Calculated properties

aluminum selenide (Al2Se3) (space group P61, No. 169)
functional: HSEsol
E_f: -0.98 eV/atom
lab value: Al2Se3 (phase not stated): formation enthalpy = -542.7 kJ/mol (298 K)

LiSnF3 (space group R-3, No. 148)
functional: HSE06+D3
computed Eg^dir: 4.97 eV
mass per unit volume: 4.73 g/cc
ΔE vs. competing phases: 72 meV per atom

SrHfS4 (space group P42/mmc)
functional: r²SCAN+rVV10
V/N: 21.3 Å3/atom

UPdSb (space group P63mc, No. 186)
functional: r²SCAN+rVV10
remark: the magnetic order is undecided
maximum magnetic moment on an individual atom: 2.58 μB
magnetisation μ0M: 0.00 T
magnitude of the spin polarisation P at the Fermi energy: 0.0 %
min(E_non-FM) − EFM: -1 meV per magnetic atom

CsZnSb (space group P63/mmc)
functional: r²SCAN+rVV10
mass per unit volume: 4.97 g/cc
ΔE vs. competing phases: -80 meV per atom
cohesive energy: 2.26 eV/atom

Bi2Mn3O8F2 (space group C2/m, No. 12)
functional: r²SCAN
maximum magnetic moment on an individual atom: 2.50 μB
magnetisation μ0M: 0.00 T
min(E_non-FM) − EFM: -4 meV per magnetic atom

ThMnNi4 (space group F-43m)
functional: r²SCAN
magnetization M: 0.85 μ_B/atom

beryllium aluminate (BeAl2O4) (space group R3m, No. 160)
functional: PBE0
V/N: 8.1 Å3/atom
lab value: BeAl2O4 (Pnma): volume = 8.16 Å³/atom (diffraction)

TcH (space group P63/mmc, No. 194)
functional: r²SCAN
bulk modulus: 313 GPa

Ba2MgZn3Bi4 (space group P-4m2)
functional: PBE
V/N: 30.7 Å3/atom

SiO2N (space group Cmc21)
functional: r²SCAN
E_f: -2.23 eV/atom

Mn7Rh3 (space group Cmmm, No. 65)
functional: r²SCAN
E_f: -0.37 eV/atom

Li8Sb2O7 (space group Cm, No. 8)
functional: r²SCAN
V/N: 11.6 Å3/atom

V2NiGa (space group Ama2, No. 40)
functional: r²SCAN
V/N: 12.8 Å3/atom

ZrSiTe (space group P4/nmm)
functional: r²SCAN+rVV10
V/N: 22.3 Å3/atom
lab value: volume = 21.66 Å³/atom (295 K, diffraction)

LiMgP (space group P4/nmm)
functional: LAK
mass per unit volume: 1.85 g/cc

Pd2BrCl3 (space group P1, No. 1)
functional: r²SCAN+rVV10
magnetization M: 0.00 μ_B/atom

LaThPN4 (space group P21/m, No. 11)
functional: r²SCAN+rVV10
V/N: 14.4 Å3/atom

CsRbSn2I6 (space group Fm-3m, No. 225)
functional: PBEsol, harmonic
lowest non-acoustic phonon frequency at Γ using the PBEsol functional (negative values denote imaginary modes): -25 cm-1
highest zone-centre vibrational frequency in PBEsol neglecting LO–TO splitting: 121 cm-1
min ωph(q) over cell-doubling q (PBEsol, < 0 if imaginary): -23 cm-1
largest imaginary phonon frequency from PBEsol (shown as negative, 0 if none): -25 cm-1
PBEsol highest phonon frequency ω_max: 144 cm-1

Co3Se4O10Cl2 (space group C2/m, No. 12)
functional: r²SCAN
maximum magnetic moment on an individual atom: 2.55 μB
magnetisation μ0M: 0.12 T
min(E_non-FM) − EFM: -9 meV per magnetic atom

NaLi4Pt2Bi2 (space group P3m1)
functional: r²SCAN
E_f: -0.49 eV/atom

CaSnO3 (space group Cmcm)
functional: HSE06
computed Eg^dir: 4.33 eV

Cs2NaNiF6 (space group C2/m, No. 12)
functional: r²SCAN+U
remark: the magnetic order is undecided
maximum magnetic moment on an individual atom: 2.24 μB
magnetisation μ0M: 0.14 T
min(E_non-FM) − EFM: 0.0 meV per magnetic atom

BaGdMoO4 (space group Cmcm, No. 63)
functional: r²SCAN
mass per unit volume: 7.42 g/cc
ΔE vs. competing phases: 98 meV per atom
cohesive energy: 6.15 eV/atom

LiYb2In3 (space group P-6m2, No. 187)
functional: r²SCAN
V/N: 25.3 Å3/atom

Cs2NiFeO4 (space group P2221, No. 17)
functional: r²SCAN+U
magnetization M: 0.00 μ_B/atom

TlMn2Te2 (space group I4/mmm)
functional: r²SCAN
mass per unit volume: 6.80 g/cc
ΔE vs. competing phases: 94 meV per atom
cohesive energy: 3.01 eV/atom
N(EF): 0.61 per eV per atom

MgCN2 (space group R-3m)
functional: DD-r²SCANH
computed band-gap energy: 6.64 eV

zinc phosphorus triselenide (Zn2P2Se6) (space group R-3, No. 148), gap: HSE06, wavelength: 589, thickness: 500
functional: r²SCAN+rVV10 with independent particles and HSE06's gap
IPA optical dielectric constant: 7.83

NaCuMnTe2 (space group Fdd2, No. 43)
functional: r²SCAN
V/N: 27.0 Å3/atom

Fe3Ti2Nb2O12 (space group C2/m, No. 12)
functional: PBE
mass per unit volume: 4.95 g/cc
ΔE vs. competing phases: 123 meV per atom
cohesive energy: 6.21 eV/atom

rhombohedral calcium uranate
functional: PBE
magnetization M: 0.00 μ_B/atom